Computed values

rhombohedral ScCuO₂, +3% biaxial strain in the (0001) plane by DFT-r2SCAN → calculated smallest direct gap 2.526 eV; vs observed: unstrained ScCuO2 (3-layer polytype, R-3m): optical gap 3.88 eV (powder, UV-vis absorption spectra)
Zr2CrAg [P4/mmm], on the lattice of Zr2MoAg by DFT-r2SCAN → density of states N(E) averaged over approximately EF ± 0.2 eV 0.986 states/eV per atom, average Fermi velocity 3.123 10⁵ m/s
SmFe₂C₂ [I4/mmm], +3% biaxial strain in the (100) plane by v2-sregTM → density of states N(E) averaged over approximately EF ± 0.2 eV 1.153 states/eV per atom, spin polarisation of the electronic states near the Fermi level 57.65 %, largest on-site spin moment 5.361 μ_B
C18H12F4 [P-1] by HSE06+D3 → calculated bandgap 2.30 eV
CeRu₂BP [Cmcm] by DFT-r2SCAN → ΘD (elastic) 388.8 K
C10H5ClO3 [P-1], at 6 GPa by rVV10 → cell volume per atom 8.8 Å³/atom; vs observed: C10H5ClO3 (P-1) at ambient pressure: volume 11.05 Å³/atom (100 K, diffraction)
Ca₂NiN₂ [I4/mmm], +1.2% shear strain between [001] and [110] by DFT-HSE06 → calculated bandgap 2.47 eV
Ti₃C₂N [Immm], at 9 GPa by PET-OMat-S (machine-learned potential) → cell volume per atom 9.7 Å³/atom